When a 2D sheet of WMoTe4 is calculated with GGA-PBE, the hole mass (harmonic mean over directions) is 0.534 m_e.
We ran WC on W3MoO12 (Pmm2) (-2.4% biaxial strain in (001), no Poisson relaxation) and found that its energy relative to the unstrained cell is 27.25 meV/atom and its mean in-plane stress, positive in tension is -13.58 GPa.
We ran PET-MAD-S 1.6 (machine-learned potential) on Ta2Nb3CN4 (Cm) and found that its energy of formation is -1.20 eV per atom.
When LaYTi2O6 (P4/mmm) is calculated with GGA-PBEsol, the volume is 11.6 Å³ per atom.
We ran PBE+D3(BJ) on VSnS4 (P3m1) (ferromagnetic) and found that its net moment is 0.17 μB per atom.
We ran r2SCAN+rVV10 on GeC (Cm) (remark: doubtful: it includes the strain energy of another functional's geometry) and found that its energy of formation is 0.71 eV per atom.
When TlInAsCl (Fmmm) is calculated with PET-OMat-S (machine-learned potential), the bulk modulus is 21 GPa.
We ran GGA-PBE on Sn3SiC4 (P-43m) and found that its hole mass (harmonic mean over directions) is 0.488 m_e.
We ran PET-OMAD-S (machine-learned potential) on a 2D sheet of Al2SeS (lattice parameters set to Ga2SeS values) and found that its lowest optical phonon at the zone centre (negative if imaginary) is 54.83 cm⁻¹.
When Sr2HfNbO6 (P4/mmm) is calculated with SevenNet-l3i5 (machine-learned potential), the energy of formation is -3.02 eV per atom.
When Li4Cd2PbSn (R-3m) is calculated with SevenNet-l3i5 (machine-learned potential), the energy of formation is -0.31 eV per atom.
When Li4MoFe3P4 (Amm2) is calculated with SevenNet-l3i5 (machine-learned potential), the shear modulus (Hill average) is 33.23 GPa and the Young's modulus (Hill average) is 86.60 GPa.
When SnSiO4 (P2_1) is calculated with GGA-PBEsol, the volume is 14.7 Å³ per atom.
We ran DFT-LDA on InAlSb2 (P3m1) and found that its volume is 30.9 Å³ per atom.
We ran GGA-PBE on K2LiOs2O6 (R-3) (lattice parameters set to Rb2LiOs2O6 values) and found that its net moment is 0.09 μB per atom.
When TaWCo3Cu (R3m) (biaxially strained by +0.5% in the (0001) plane) is calculated with MACE-MPA-0 (machine-learned potential), the energy relative to the unstrained cell is 0.759 meV/atom and the mean in-plane stress, positive in tension is 1.871 GPa.
When Pb3ZrTi2O9 (P-3m1) is calculated with MACE-MPA-0 (machine-learned potential), the shear modulus (Hill average) is 63.58 GPa, the Young's modulus (Hill average) is 162.7 GPa, the elastic constant C11 is 228.8 GPa, the elastic constant C12 is 88.99 GPa, the elastic constant C13 is 67.70 GPa and the elastic constant C33 is 204.4 GPa.
We ran SevenNet-0 (machine-learned potential) on monoclinic CoSb2 (P21/c) (+2.4% uniaxial strain along [100]) and found that its energy relative to the unstrained cell is 2.678 meV/atom and its uniaxial stress, positive in tension is 1.717 GPa.
When Cd2B2O5 (P-1) is calculated with GGA-PBE (remark: doubtful), the hole mass (harmonic mean over directions) is 4.103 m_e.
When VRuO3 (R32) is calculated with GGA-PBE, the net moment is 0.19 μB per atom.
When Mo6NiSe8 (R-3) is calculated with GGA-PBE, the net moment is 0.04 μB per atom.
We ran MS2 on SrHfO3 (Pnma) (remark: doubtful: it includes the strain energy of another functional's geometry) and found that its energy relative to the P4/mbm structure is -10.92 meV/atom.
We ran GGA-PBEsol on vacancy-ordered double perovskite Cs2TeCl6 (Fm-3m) (-2% biaxial strain in the (001) plane) and found that its volume is 30.9 Å³ per atom. In the lab, unstrained Cs2TeCl6 (Fm-3m) shows a volume of 31.69 Å³/atom (diffraction).
When Hf5Zr3N8 (Cm) (-3% uniaxial strain along [010]) is calculated with GGA-PBEsol, the longest distance from Zr to its first shell of neighbours is 2.313 Å and the mean transverse strain is 0.882 %.
We ran RPBE on Zr3N (P6_322) and found that its density of states within about 0.2 eV of the Fermi level is 0.656 states/eV per atom.
When FeZnSSe (Cm) is calculated with vdW-DF-cx (remark: doubtful), the density of states within about 0.4 eV of the Fermi level is 0.720 states/eV per atom.
When MoSTe (P-3m1) (biaxially strained by +1.5% in the (0001) plane) is calculated with PBE+D3(BJ), the lattice constant a is 3.369 Å, the lattice constant c is 12.86 Å, the density is 6.719 g/cm³, the mean distance to the nearest neighbour is 2.526 Å, the shortest distance from S to its first shell of neighbours is 2.432 Å and the longest distance from S to its first shell of neighbours is 2.432 Å.
When Au2BiGaO4 (P-3m1) is calculated with GGA-PBEsol, the bulk modulus is 118 GPa.
When CrNiSe2 (P-3m1) (ε_[1-100] = +0.8%, uniaxial) is calculated with GGA-PBEsol, the net moment is 0.57 μB per atom.
We ran revPBE on B2 RhAl (Pm-3m) and found that its computed band gap is 0.00 eV.
We ran GGA-PBE on TiNiSi4 (Amm2) and found that its longest distance from Ni to its first shell of neighbours is 2.775 Å.
We ran r²SCAN on In4PO4I (C2/m) and found that its volume is 18.9 Å³ per atom.